Crystal & Space group & System & Functional & Remark & Result & observed \\
\hline
molybdenum monophosphide & No. 156 & $\mathrm{W_{Mo}}$ center, 1 in 18 & r²SCAN & - & lattice parameter along the a axis 3.235 Å; c 3.183 Å; average nearest-neighbor distance at the 6-coordinate dopant site 2.454 Å; change in cell volume per atom 0.016 % & - \\
Ca$_3$Cu$_2$Ga$_9$ & No. 71 & $\mathrm{Si_{Ga}}$ center (6-fold site), 2.78% Si & r²SCAN & - & lattice parameter along the a axis 4.247 Å; b lattice parameter 9.579 Å; c 12.46 Å; average nearest-neighbor distance at the 6-coordinate dopant site 2.618 Å; change in cell volume per atom -0.086 % & - \\
U3Pt3Sn4 & I-43d & Au substituting for Pt, 8.33% Au & GGA-PBEsol & not the ground state & lattice parameter along the a axis 9.561 Å; average nearest-neighbor distance at the 8-coordinate dopant site 2.863 Å; change in cell volume per atom 0.466 % & - \\
anosovite-type tritantalum pentanitride & - & $\mathrm{Sn_{Ta}}$ center (site 2 of 2), 16.7% Sn & r²SCAN & - & lattice parameter along the a axis 3.877 Å; b lattice parameter 10.39 Å; c 10.38 Å; average nearest-neighbor distance at the 6-coordinate dopant site 2.174 Å; change in cell volume per atom 2.148 % & - \\
Mg$_2$Cd$_2$HgS$_5$ & No. 1 & $\mathrm{Cu_{Mg}}$ center (site 2 of 2), 1 in 6 & r²SCAN & - & lattice parameter along the a axis 4.109 Å; b lattice parameter 5.672 Å; c 10.87 Å; average nearest-neighbor distance at the 4-coordinate dopant site 2.311 Å; change in cell volume per atom -1.610 % & - \\
CdHgS2 & P3m1 & Cl substituting for S (next to 4 Cd), 1 in 16 & r²SCAN & - & lattice parameter along the a axis 4.207 Å; c 13.69 Å; average nearest-neighbor distance at the 4-coordinate dopant site 2.786 Å; change in cell volume per atom 1.964 % & - \\
Bi$_2$Si$_3$O$_9$ & No. 176 & $\mathrm{Hg_{Bi}}$ center, 1 in 4 & r²SCAN & - & lattice parameter along the a axis 6.732 Å; c 9.746 Å; average nearest-neighbor distance at the 3-coordinate dopant site 2.295 Å; change in cell volume per atom -0.855 % & - \\
Zn$_3$Ga$_2$Se$_6$ & No. 146 & $\mathrm{In_{Zn}}$ center, 1 in 9 & r²SCAN & - & lattice parameter along the a axis 6.926 Å; c 19.59 Å; average nearest-neighbor distance at the 4-coordinate dopant site 2.708 Å; change in cell volume per atom 2.569 % & - \\
Rb2BaSn2Se4 & C2/m & - & r²SCAN & - & lattice parameter along the a axis 18.55 Å; b lattice parameter 4.296 Å; c 8.926 Å & - \\
InAu$_2$Sb & No. 6 & - & r²SCAN & - & lattice parameter along the a axis 4.144 Å; b lattice parameter 3.957 Å; c 5.559 Å & - \\
Na$_2$Fe$_2$OSe$_2$ & No. 139 & - & GGA-PBEsol & - & lattice parameter along the a axis 4.004 Å; c 14.69 Å; ρ 4.678 g/cm^3; mean distance to the closest neighbouring atom 2.349 Å; closest atom–atom distance 2.002 Å & a = 4.107, c = 14.641 Å (300 K, powder X-ray diffraction) \\
Pt$_2$B & No. 194 & $\mathrm{S_{B}}$ center, 1 in 8 & r²SCAN & - & lattice parameter along the a axis 3.011 Å; c 10.13 Å; average nearest-neighbor distance at the 6-coordinate dopant site 2.321 Å; change in cell volume per atom 3.697 % & - \\
Au$_4$Zn$_3$In & No. 123 & - & r²SCAN & - & lattice parameter along the a axis 4.504 Å; c 6.578 Å & - \\
CaRh$_6$As$_4$ & No. 187 & $\mathrm{Sn_{As}}$ center (9-fold site), 1 in 12 & r²SCAN & - & lattice parameter along the a axis 7.275 Å; c 3.780 Å; average nearest-neighbor distance at the 9-coordinate dopant site 2.631 Å; change in cell volume per atom 1.507 % & - \\
InGa2Sb3 & C2 & Al substituting for In, 1 in 6 & GGA-PBEsol & - & lattice parameter along the a axis 7.807 Å; b lattice parameter 9.411 Å; c 7.809 Å; average nearest-neighbor distance at the 10-coordinate dopant site 3.208 Å; change in cell volume per atom -0.958 % & - \\
Sn$_3$GeSi$_2$ & No. 156 & $\mathrm{P_{Sn}}$ center (site 5 of 6), 1 in 18 & r²SCAN & - & lattice parameter along the a axis 4.262 Å; c 20.89 Å; average nearest-neighbor distance at the 4-coordinate dopant site 2.491 Å; change in cell volume per atom -1.155 % & - \\